DFT-PBEsol predicts that CaSiP2O8 (C2/m) (remark: doubtful) has a hole conductivity effective mass (directional harmonic mean) of 1.741 mₑ.

DFT (LDA) predicts that Y2InP (R-3m) (remark: doubtful: the average over energy may be far from the value at the Fermi level itself, and can even change the other way) has a N(E) within ~0.2 eV of EF of 0.512 states/eV per atom.

HSEsol+SOC predicts that PbSnSSe (P2/m) (under biaxial strain of -0.8% in the (010) plane) has a calculated minimum direct band gap of 0.367 eV, an energy difference ΔE with respect to the unstrained lattice of 1.739 meV/atom and a mean in-plane normal stress in the tension-positive convention of -1.212 GPa.

DFT-PBEsol predicts that InAlBSb3 (Cm) has a cell volume per atom of 26.4 Å^3/atom.

SG4 gives Mg2Sc2Ag3Zn (P-4m2) a cell volume per atom of 18.2 Å^3/atom.

BEEF-vdW predicts that Au2HgSiSSe3 (Cm) has a frequency of the lowest Γ-point optical mode (negative values denote imaginary frequencies) of 14.18 cm-1.

rigid-ion Morse (force field) predicts that GeZrSnO6 (Cm) has a compression modulus of 177 GPa.

MACE-MPA-0 (machine-learned potential) gives Sr2PtZn (R3m) (remark: without LO-TO splitting) a highest optical phonon frequency at Γ of 178 cm-1.

PBE0+SOC predicts that Tl2Ga2Se3Te (R3m) has a calculated minimum direct band gap of 0.981 eV.

DFT (LDA) gives zinc tungstate (ZnWO4) (P2/c) (uniaxially strained by +1.2% along [001]) an energy difference ΔE with respect to the unstrained lattice of 1.021 meV/atom and a uniaxial normal stress (compression negative) of 2.514 GPa.

DFT-r2SCAN predicts that BaMg2P2 (P-3m1) has a calculated band gap of 1.48 eV.

DFT-HSE06 gives Zr2TiCu (P4/mmm) (+3% biaxial strain in the (100) plane) (remark: without LO-TO splitting) a highest optical phonon frequency at Γ of 224 cm-1.

DFT-r2SCAN gives HfTiSn2C4 (P3m1) a unit-cell edge length a of 3.522 Å, a cell length c of 11.43 Å, a mass density of 6.925 g cm⁻³ and an average nearest-neighbor distance ⟨dNN⟩ of 2.123 Å.

DFT-r2SCAN predicts that lutetia (Lu2O3) (Pnma) (remark: without LO-TO splitting) has a highest optical phonon frequency at Γ of 628 cm-1. In the lab, Lu2O3 (Ia-3) shows a highest zone-centre phonon of 612 cm⁻¹ (Raman).

PET-MAD-S 1.6 (machine-learned potential) predicts that Sc3SiTeSe (Imm2) has a cell volume per atom of 22.4 Å^3/atom.

DFT (LDA) gives cubic cadmium selenide (F-43m) a cell volume per atom of 27.3 Å^3/atom. Measurements on CdSe (P63mc) find a volume of 28.05 Å³/atom (diffraction).

revTPSS predicts that W3S2Se4 (P3m1) (remark: doubtful) has a N(E) within ~0.2 eV of EF of 0.365 states/eV per atom.

DFT-PBEsol predicts that NaRb2TlI6 (R-3) has a calculated band gap of 0.69 eV.

vdW-DF-cx predicts that Na3TaS4 (I-42m) has a cell volume per atom of 28.3 Å^3/atom.

DFT-HSE06 gives Ti3Mg2 (R-3m) a calculated band gap of 0.00 eV.

DFT-HSE06 predicts that SbGa2Al3As6 (P3m1) (remark: doubtful: the gap is so narrow that the bands may be inverted) has an electron effective mass m* of 0.64 mₑ.

BLYP predicts that Ti4Cr (I4/m) (under biaxial strain of -1.5% in the (001) plane) has a cell volume per atom of 16.2 Å^3/atom.

HISS gives KLi2SbS4 (I-42m) a calculated minimum direct band gap of 3.783 eV.

DFT-PBEsol predicts that Zn2Ge2P2SbAs (P1) (under biaxial strain of +0.8% in the (001) plane) has an energy difference ΔE with respect to the unstrained lattice of 0.943 meV/atom and a mean in-plane normal stress in the tension-positive convention of 0.841 GPa.